Computed values

When Mo3Co3SnGeSi2 (No. 6) is calculated with PET-OMat-S (machine-learned potential), the formation energy per atom is -0.1 eV atom⁻¹.
In experiments on GeTe (R3m), the formation enthalpy is -49.6 kJ/mol (at 298 K). When alpha-GeTe is calculated with DFT-PBEsol, the formation energy per atom is -0.1 eV atom⁻¹.
We ran MACE-MPA-0 (machine-learned potential) on AlIn3Sb2As2 (Cmm2) and found that its formation energy per atom is -0.2 eV atom⁻¹.
When V2FeCoPd6Ni6 (I-42m) is calculated with rSCAN (remark: doubtful: it includes the strain energy of another functional's geometry), the formation energy per atom is -0.1 eV atom⁻¹.
When an atomically thin sheet of TaAsBr (No. 160) (thickness 1 layer) is calculated with PET-MAD-S 1.6 (machine-learned potential) (remark: doubtful: it includes the strain energy of another functional's geometry), the formation energy per atom is -0.5 eV atom⁻¹.
We ran PET-OMAD-S (machine-learned potential) on WMoP3As (No. 8) and found that its formation energy per atom is -0.5 eV atom⁻¹.
We ran r2SCAN+SOC on LaPtIn (No. 189) (remark: doubtful: it includes the strain energy of another functional's geometry) and found that its formation energy per atom is -1.1 eV atom⁻¹.
When a sheet of TaAsCl (R3m) (1 layer) is calculated with PBE+D3(BJ), the formation energy per atom is -0.4 eV atom⁻¹.
We ran DFT (r2SCAN) on CuPt-type InGaP2 and found that its formation energy per atom is -0.4 eV atom⁻¹.
When NiNb2S5 (No. 63) is calculated with DFT-PBEsol (remark: doubtful: it includes the strain energy of another functional's geometry), the formation energy per atom is -1.1 eV atom⁻¹.
We ran DFT-PBEsol on In3PAs2 (No. 44) and found that its formation energy per atom is -0.2 eV atom⁻¹.
When CuNi5O8 (No. 216) is calculated with DFT-PBEsol, the formation energy per atom is -0.9 eV atom⁻¹.